Calculations on Al2Ni9Zn11Li2O24 [P-3m1, No. 164] with r²SCAN+U yield a largest atomic magnetic moment of 1.68 Bohr magnetons, a magnetization of 0.00 T and a FM stabilisation energy against the most favourable competing order of -7 meV per magnetic atom.
With r²SCAN+rVV10, we obtain for IrLa2As2 [P63/mmc, No. 194] (remark: the magnetic order is undecided) a largest atomic magnetic moment of 0.13 Bohr magnetons, a magnetization of 0.02 T, a magnitude of the spin polarization at the Fermi level of 25 % and a FM stabilisation energy against the most favourable competing order of 4 meV per magnetic atom.
With r²SCAN, we obtain for FeCr2C6Sb2Te2 [P-3m1, No. 164] (remark: the magnetic order is undecided) a largest atomic magnetic moment of 3.32 Bohr magnetons, a magnetization of 0.44 T, a magnitude of the spin polarization at the Fermi level of 34 % and a FM stabilisation energy against the most favourable competing order of 0.1 meV per magnetic atom.
With r²SCAN, we obtain for Co12Nb2P7 [P-6, No. 174] a largest atomic magnetic moment of 1.26 Bohr magnetons, a magnetization of 0.49 T, a magnitude of the spin polarization at the Fermi level of 3 % and a FM stabilisation energy against the most favourable competing order of 26 meV per magnetic atom.
With r²SCAN+U, we obtain for Ti2O3 (titanium(III) oxide) [Fddd, No. 70] a largest atomic magnetic moment of 0.69 Bohr magnetons, a magnetization of 0.00 T and a FM stabilisation energy against the most favourable competing order of -47 meV per magnetic atom.
Calculations on NbIn14Te14 [P-1, No. 2] with r²SCAN+rVV10 (remark: the magnetic order is undecided) yield a largest atomic magnetic moment of 1.84 Bohr magnetons, a magnetization of 0.04 T and a FM stabilisation energy against the most favourable competing order of 0.0 meV per magnetic atom.
With r²SCAN+rVV10, we obtain for Ba5NaAs2O [I4/mcm, No. 140] (remark: the magnetic order is undecided) a largest atomic magnetic moment of 0.09 Bohr magnetons, a magnetization of 0.03 T and a magnitude of the spin polarization at the Fermi level of 76 %.
Calculations on MnFeSnSb2P6O24 [P1, No. 1] with r²SCAN+U (remark: the magnetic order is undecided) yield a largest atomic magnetic moment of 4.17 Bohr magnetons, a magnetization of 0.03 T and a FM stabilisation energy against the most favourable competing order of -3 meV per magnetic atom.
With r²SCAN+rVV10, we obtain for 2H-vanadium disulfide a largest atomic magnetic moment of 0.92 Bohr magnetons, a magnetization of 0.00 T and a FM stabilisation energy against the most favourable competing order of -1 meV per magnetic atom.
Calculations on Mo8PdCo7Sr16O48 [P-1, No. 2] with r²SCAN+U (remark: the magnetic order is undecided) yield a largest atomic magnetic moment of 2.62 Bohr magnetons, a magnetization of 0.10 T and a FM stabilisation energy against the most favourable competing order of -6 meV per magnetic atom.
Calculations on MnPbF8 [C2/m, No. 12] with r²SCAN+rVV10 yield a largest atomic magnetic moment of 2.35 Bohr magnetons, a magnetization of 0.00 T and a FM stabilisation energy against the most favourable competing order of -1 meV per magnetic atom.
Calculations on Ni6Mo2Sb2O17 [P-1] with r²SCAN+U+rVV10 yield a largest atomic magnetic moment of 1.70 Bohr magnetons, a magnetization of 0.00 T and a FM stabilisation energy against the most favourable competing order of -23 meV per magnetic atom.
With r²SCAN, we obtain for Ni3Sc [Pmc21, No. 26] (remark: the magnetic order is undecided) a largest atomic magnetic moment of 0.50 Bohr magnetons, a magnetization of 0.14 T, a magnitude of the spin polarization at the Fermi level of 30 % and a FM stabilisation energy against the most favourable competing order of 3 meV per magnetic atom.
With r²SCAN+rVV10, we obtain for Hg3La2Na2 [I4/mmm, No. 139] (remark: the magnetic order is undecided) a largest atomic magnetic moment of 0.10 Bohr magnetons, a magnetization of 0.03 T and a magnitude of the spin polarization at the Fermi level of 11 %.
Calculations on Co4Ge3As [Pm] with r²SCAN yield a largest atomic magnetic moment of 0.90 Bohr magnetons, a magnetization of 0.00 T and a magnitude of the spin polarization at the Fermi level of 0.00 %.
Calculations on NiMg4O5 [Ama2, No. 40] with r²SCAN+U yield a largest atomic magnetic moment of 1.68 Bohr magnetons and a FM stabilisation energy against the most favourable competing order of -28 meV per magnetic atom.
Calculations on AlIn2CuNi11Te2 [I4mm, No. 107] with r²SCAN (remark: the magnetic order is undecided) yield a largest atomic magnetic moment of 0.54 Bohr magnetons, a magnetization of 0.00 T and a magnitude of the spin polarization at the Fermi level of 0.00 %.
Calculations on IrCeBa2O6 [Fm-3m, No. 225] with r²SCAN+U yield a largest atomic magnetic moment of 0.48 Bohr magnetons, a magnetization of 0.08 T, a magnitude of the spin polarization at the Fermi level of 100 % and a FM stabilisation energy against the most favourable competing order of 15 meV per magnetic atom.
With r²SCAN+U+rVV10, we obtain for nickel orthosilicate spinel a largest atomic magnetic moment of 1.70 Bohr magnetons, a magnetization of 0.00 T and a FM stabilisation energy against the most favourable competing order of -2 meV per magnetic atom. In experiments on Ni2SiO4 (Pnma), the ordered moment is 2.03 μB (for Ni, 2 K, neutron powder diffraction).
With r²SCAN+U, we obtain for Ho2Mn2O7 [Fd-3m] (remark: 4f moments left out) a largest atomic magnetic moment of 2.70 Bohr magnetons, a magnetization of 0.58 T and a FM stabilisation energy against the most favourable competing order of 5 meV per magnetic atom. In experiments on it, the saturation moment per atom is 1.127 μB (powder, SQUID saturation magnetisation at 5 K).
Calculations on CuPt2Mn [P4/mmm, No. 123] with r²SCAN yield a largest atomic magnetic moment of 4.03 Bohr magnetons, a magnetization of 0.00 T, a magnitude of the spin polarization at the Fermi level of 0.00 % and a FM stabilisation energy against the most favourable competing order of -32 meV per magnetic atom.
With r²SCANh, we obtain for EuCu11SiO16P3 [Cm, No. 8] (remark: the magnetic order is undecided) a largest atomic magnetic moment of 6.71 Bohr magnetons and a magnetization of 0.21 T.
With r²SCAN+D4, we obtain for Cr7Ga2Te16 [R-3m, No. 166] a largest atomic magnetic moment of 3.26 Bohr magnetons, a magnetization of 0.00 T, a magnitude of the spin polarization at the Fermi level of 0.00 % and a FM stabilisation energy against the most favourable competing order of -13 meV per magnetic atom.
With r²SCAN+U, we obtain for CaMgMnO4 [Pmc21] (remark: the magnetic order is undecided) a largest atomic magnetic moment of 2.66 Bohr magnetons, a magnetization of 0.49 T and a FM stabilisation energy against the most favourable competing order of -0.3 meV per magnetic atom.
With r²SCAN, we obtain for VMg3Cu8GdSi3Te4Se12 [Pm, No. 6] (remark: the magnetic order is undecided) a largest atomic magnetic moment of 7.00 Bohr magnetons, a magnetization of 0.14 T and a FM stabilisation energy against the most favourable competing order of -1 meV per magnetic atom.
With r²SCAN, we obtain for Os4Y5Ca7O24 [P1, No. 1] a largest atomic magnetic moment of 1.29 Bohr magnetons, a magnetization of 0.00 T, a magnitude of the spin polarization at the Fermi level of 6 % and a FM stabilisation energy against the most favourable competing order of -12 meV per magnetic atom.
With r²SCAN+rVV10, we obtain for Nb3CuF18 [R-3, No. 148] (remark: the magnetic order is undecided) a largest atomic magnetic moment of 1.25 Bohr magnetons, a magnetization of 0.08 T and a FM stabilisation energy against the most favourable competing order of 0.0 meV per magnetic atom.
Calculations on Y7Pd2Au [Cmc21] with r²SCAN yield a largest atomic magnetic moment of 0.23 Bohr magnetons, a magnetization of 0.12 T and a magnitude of the spin polarization at the Fermi level of 7 %.
Calculations on CuMg4O5 [I4/m] with r²SCAN+rVV10 yield a largest atomic magnetic moment of 0.60 Bohr magnetons and a magnetization of 0.00 T.
With r²SCAN, we obtain for Co3Ge2S2 [R-3m] a largest atomic magnetic moment of 0.41 Bohr magnetons, a magnetization of 0.12 T, a magnitude of the spin polarization at the Fermi level of 100 % and a FM stabilisation energy against the most favourable competing order of 18 meV per magnetic atom.
With HSE, we obtain for Li2GdAlO4 [I-42m] (remark: the magnetic order is undecided) a largest atomic magnetic moment of 6.88 Bohr magnetons, a magnetization of 0.00 T and a FM stabilisation energy against the most favourable competing order of 0.0 meV per magnetic atom.
Calculations on MoMg2O4 [Fd-3m, No. 227] with r²SCAN+U yield a largest atomic magnetic moment of 1.03 Bohr magnetons, a magnetization of 0.00 T and a FM stabilisation energy against the most favourable competing order of -1 meV per magnetic atom.